PBE+D3(BJ) predicts that BiCuAsCl in P3m1 has a hole conductivity effective mass (directional harmonic mean) of 0.807 m₀.

PBE gives ZnMgTe2 in Pmc21 a theoretical band-gap energy of 1.54 eV.

PBEsol predicts that Al2YScO6 in R32 has a ΔH_f of -3.36 eV per atom.

PBEsol gives face-centered cubic Hf a mean atomic volume of 21.5 Å³ per atom. Measurements on Hf (P63/mmc) find a volume of 22.35 Å³/atom (diffraction).

PBE+D3(BJ) predicts that ReMo2WS8 in Pmm2 (uniaxial strain ∥ [001]: -1.5%) has a density of states within about 0.4 eV of the Fermi energy of 0.241 states/eV per atom, an E_strained − E_unstrained of 2.394 meV atom⁻¹ and a uniaxial stress σ (positive in tension) of -2.935 GPa.

optB88-vdW gives CaBSiN in P4/nmm a theoretical band-gap energy of 0.00 eV.

PBE predicts that CuGaAsCl in I212121 (at 4 GPa) (remark: doubtful) has a hole conductivity effective mass (directional harmonic mean) of 0.821 m₀.

PBE predicts that cubic TiPbO3 (initial space group: Pm-3m) has a bulk modulus B_0 of 173 GPa. Experimentally, TiPbO3 (P4mm) has a bulk modulus of 81.56 GPa.

revTPSS predicts that Al5CuMoW in P4/mmm ((001) plane strained biaxially by +0.8%) (remark: doubtful) has a density of states within about 0.2 eV of the Fermi energy of 0.125 states/eV per atom.

PBE+D3(BJ) gives Ga3InSe3S in P3m1 a length of lattice vector a of 3.787 Å, a unit cell dimension c of 15.94 Å, a density ρ of 4.974 g/cm³, a mean nearest-neighbour distance of 2.490 Å, a shortest Ga–neighbor distance in the first coordination shell of 2.401 Å and a d_max from Ga to its first coordination shell of 2.616 Å.

PBE predicts that AlYSc3N5 in R3m has a mean atomic volume of 11.5 Å³ per atom.

r2SCAN predicts that VTi5C6 in C2/m has a ΔH_f of -0.96 eV per atom.

LDA+SOC gives RuWGeSi3 in P4mm an electronic DOS g(E_F) of 0.468 states/eV per atom.

MACE-MPA-0 (machine-learned potential) predicts that Al2VTi3C2 in P3m1 ((0001) plane strained biaxially by +1%) has an E_strained − E_unstrained of 2.688 meV atom⁻¹ and an average in-plane normal stress (+ tensile, − compressive) of 3.165 GPa.

PET-OMat-S (machine-learned potential) predicts that HfZrTi2Re8 in P3m1 has a lowest ω_opt(Γ) (< 0 if imaginary) of 66.21 cm^-1.

PBE predicts that CdPbSSe in Pmm2 (in the PbZnSSe lattice) has a mean nearest-neighbour distance of 2.696 Å and a Cd-site bond length averaged over the 2 nearest neighbours of 2.560 Å.